First-principles data

FMo4O7 (P1, #1) (wavelength: 555, thickness: 200) was studied in r2SCAN, for the best-conducting or the mean polarisation (remark: above a zero of ε1 at 0.48 eV that is too damped to count), where its lowest plasmon energy for the electric field along the most conductive direction or averaged over directions equals 11.74 eV.

Within DFT-r2SCAN, NaZn13 (Fm-3c, #226) is found to have a mass per unit volume of 6.60 g/cc, a cohesive energy per atom of 1.53 eV per atom and an electronic density of states at the Fermi level N(E_F) of 0.106 per eV per atom.

Within DFT-r2SCAN, YCuSnSe3 (R3m) is found to have a cell volume per atom of 25 A^3/atom.

CrFe2LiO8Rh2 (P43212, #96) was studied in r2SCAN+U, where its calculated band gap equals 1.1 eV.

Within DFT-r2SCAN, NbVO5 (P4/nmm) is found to have a heat of formation of -2.7 eV per atom.

As2Ba2Cd2CsDy2FO4 (I4/mmm, #139) (temperature: 300) was studied in Boltzmann equation in PET-OMat, on a structure that the potential relaxed and DFT didn't, where its relative coherence contribution to the lattice thermal conductivity at room temperature (BTE, machine-learned potential) equals 7.00 %, its 4-phonon scattering normalised by total scattering for heat-transporting modes at room temperature (phonon Boltzmann equation, MLFF) equals 7.0 %, its Λ_50 at room temperature (phonon BTE, MLIP) equals 24.7 nm, its κ_lat (a axis, 300 K, MLIP-BTE) equals 3.23 W/m·K, its κ_ph,b (300 K, MLIP + BTE) equals 3.23 W/m·K and its MLIP-based BTE lattice thermal conductivity along c at room temperature equals 1.17 W/m·K.

Cs3BaZrSbTe3 (P21/c) (temperature: 300) was studied in Boltzmann equation in PET-MAD, on a structure that the potential relaxed and DFT didn't, where its relative coherence contribution to the lattice thermal conductivity at room temperature (BTE, machine-learned potential) equals 48.91 %, its 4-phonon scattering normalised by total scattering for heat-transporting modes at room temperature (phonon Boltzmann equation, MLFF) equals 14.6 %, its Λ_50 at room temperature (phonon BTE, MLIP) equals 7.8 nm, its κ_lat (a axis, 300 K, MLIP-BTE) equals 0.25 W/m·K, its κ_ph,b (300 K, MLIP + BTE) equals 0.22 W/m·K and its MLIP-based BTE lattice thermal conductivity along c at room temperature equals 0.22 W/m·K.

GeN2Zn (Pmc21, #26) was studied in DFT-r2SCAN, where its cell volume per atom equals 11 A^3/atom. In the lab, GeN2Zn (Pna21) shows a volume of 11.40 Å³/atom (diffraction).

the (150) Hf2MgN3 surface (Immm, #71) was studied in DFT-r2SCAN, where its E_surf equals 1.9 J/m^2.

CsCuO (I4/mmm, #139) (temperature: 300) was studied in Boltzmann equation in PET-MAD, on a structure that the potential relaxed and DFT didn't, where its relative coherence contribution to the lattice thermal conductivity at room temperature (BTE, machine-learned potential) equals 12.05 %, its 4-phonon scattering normalised by total scattering for heat-transporting modes at room temperature (phonon Boltzmann equation, MLFF) equals 10.6 %, its Λ_50 at room temperature (phonon BTE, MLIP) equals 14.1 nm, its κ_lat (a axis, 300 K, MLIP-BTE) equals 1.09 W/m·K, its κ_ph,b (300 K, MLIP + BTE) equals 1.09 W/m·K and its MLIP-based BTE lattice thermal conductivity along c at room temperature equals 1.41 W/m·K.

Be2O4Si (I-42d, #122) was studied in DFT-r2SCAN, where its K_0 equals 205 GPa. Experimentally, Be2O4Si (phenakite, R-3) has a bulk modulus of 201 GPa (single crystal, isothermal, single-crystal XRD compression).

Lu2S5Ti (C2/m, #12) was studied in rev-vdW-DF2, where its mass per unit volume equals 5.08 g/cc.

Within linear response in PBEsol, C5Ti2V3 (R-3m, #166) is found to have an EPC constant λ of 0.76.

Within r2SCAN+U, the (11-20) In3Ni4O14Y surface (R-3m, #166) (without spin polarization) is found to have an ionization potential of 5.2 eV.

Within r2SCAN+rVV10, the (0001) Ba6HfS6Te4 surface (P-3, #147) is found to have an E_surf of 0.4 J/m^2.

PbO2 (Pnma) was studied in time-dependent r2SCAN, where its energy of the dominant peak in the electron energy-loss spectrum from time-dependent DFT equals 21.2 eV.

Mg2O4Si (Cmc21, #36) was studied in DFT-r2SCAN, where its heat of formation equals -2.9 eV per atom. In experiments on Mg2O4Si (Pnma), the formation enthalpy is -2174 kJ/mol (298 K).

Within DFT-r2SCAN, B2O5Si (C2221, #20) is found to have a K_0 of 22 GPa.

Within HSE06, on the structure from r2SCAN+U, Nb3O8V3 (P21/m, #11) is found to have an optical dielectric constant ε_∞ calculated with HSE06 of 10.26.

Within DFT-r2SCAN, Al3Fe9S16 (P-4m2, #115) is found to have a heat of formation of -0.7 eV per atom.

Within DFT-PBEsol, Al15Ca4Ho (R-3m, #166) (wavelength: 532, thickness: 10) is found to have a plasma energy (minimum over polarisation directions) of 4.94 eV, an intermediate-to-maximum principal plasma frequency ratio of 0.96, a R at 532 nm of 77 %, a plasmonic figure of merit −ε′/ε″ at 532 nm of 1.04, a perceptual lightness L* of 90 and a redness (a*) of -3.

Within r2SCAN+rVV10, the (001) HfSe3 surface (P21/m, #11) is found to have an ionization potential of 5.6 eV.

CsErO2 (I-42d, #122) was studied in DFT-r2SCAN, where its shear modulus μ equals 15 GPa and its elastic modulus equals 40 GPa.

Within DFT-r2SCAN, Ac3Be4O10Sm (P1, #1) (remark: without LO-TO splitting) is found to have a highest phonon wavenumber at q = 0 (without LO–TO splitting) of 860 1/cm.